Computed values

crystal & symmetry & method & remark & result & experiment \\
\hline
crawfordite (Na3SrCO7P) & - & r2SCAN meta-GGA & - & 11 component of the elastic stiffness tensor in Voigt notation 109 GPa; 12 component of the elastic stiffness tensor in Voigt notation 26.5 GPa; 13 component of the elastic stiffness tensor in Voigt notation 38.3 GPa; 22 component of the elastic stiffness tensor in Voigt notation 99.3 GPa; 23 component of the elastic stiffness tensor in Voigt notation 31.9 GPa; 33 component of the elastic stiffness tensor in Voigt notation 105 GPa & - \\
Sn6RhCa2 & Amm2 & r2SCAN meta-GGA & - & minimum Rh–Sn interatomic distance 2.57 Å; nearest-neighbour Sn–Sn distance 2.85 Å; minimum Ca–Sn interatomic distance 3.29 Å & - \\
Tm3HoTl4S8 & R-3m & r2SCAN+rVV10 shifted to the HSE06 gap & 4f levels left out & calculated optical absorption onset relative to Eg 1.48 eV; absorption threshold for vertical transitions at α = 10 μm⁻¹ 3.73 eV; α_direct at λ = 589 nm 0.00 per μm; ideal solar cell efficiency for a 0.5 μm thick absorber with direct absorption only 1.1 % & - \\
RuFe3Nb2 & P6_3/mmc & r2SCAN meta-GGA & metallic, and in good metals electrons carry most of the heat & Pugh's ductility index (B/G) 2.73; longitudinal elastic wave velocity (vl) 5.61 km s⁻¹; transverse sound velocity 2.78 km s⁻¹; Debye velocity 3.12 km s⁻¹; Debye characteristic temperature 385 K; minimum lattice thermal conductivity 1.1 W/m·K & - \\
RhCaSrBa2 & P4/mmm & r2SCAN meta-GGA & - & formation enthalpy -0.1 eV/atom & - \\
Tb2SiO4Se & Pbcm & HSE06 hybrid DFT & 4f levels left out & calculated lowest direct bandgap 3.72 eV & - \\
FeSi-type manganese monosilicide & - & r2SCAN meta-GGA & - & position of the reflectivity dip 660 nm; reflectivity at the dip 45 % & - \\
C5H5CuN4 & Pca2_1 & r2SCAN+rVV10 & - & atomic volume 10 Å^3/atom & volume = 10.84 Å³/atom (298 K, diffraction) \\
Rh2GaP & P21/c & r2SCAN meta-GGA & - & imaginary part of the interband dielectric function at 0.5 eV 32; imaginary part of the interband dielectric function at 0.75 eV 32; imaginary part of the interband dielectric function at 1 eV 17; imaginary part of the interband dielectric function at 1.25 eV 17; imaginary part of the interband dielectric function at 1.5 eV 17; imaginary part of the interband dielectric function at 2 eV 18 & - \\
VNiP2 & Pnma & r2SCAN meta-GGA & - & minimum Ni–P interatomic distance 2.23 Å; minimum V–P interatomic distance 2.39 Å & - \\
MoO2ICl & Cc & r2SCAN+rVV10 & - & minimum Mo–O interatomic distance 1.70 Å; minimum Mo–Cl interatomic distance 2.33 Å; minimum Mo–I interatomic distance 2.70 Å & - \\
zinc sulfide & P6_3mc & r2SCAN meta-GGA & - & electron DOS effective mass 0.20 m₀; electron effective density of states (Nc) at 300 K 2.2e+18 cm⁻³; energy separation to the next conduction band 0.00 eV; effective mass (holes) 1.3 m₀; effective hole mass for density of states calculations 2.0 m₀; effective DOS Nv (T = 300 K) 7e+19 cm⁻³ & ZnS (phase not stated): hole mass = 0.58 m_e (300 K, zincblende and wurtzite not distinguished) \\
YBiCr2O8 & F222 & r2SCAN+U & - & net magnetization 0.14 T & - \\
K2Tl3InBr6 & C2/m & r2SCAN+rVV10 & - & mean Bader effective charge QB of K 0.84 e; mean Bader effective charge QB of Tl 0.67 e; mean Bader effective charge QB of In 0.72 e; mean Bader effective charge QB of Br -0.73 e & - \\
Bi2TmCs3S6 & C2/m & r2SCAN+rVV10 & - & formation enthalpy -1.4 eV/atom & - \\
Hf2AsN & P6_3/mmc & r2SCAN meta-GGA & - & N(EF) 0.14 per eV per atom & - \\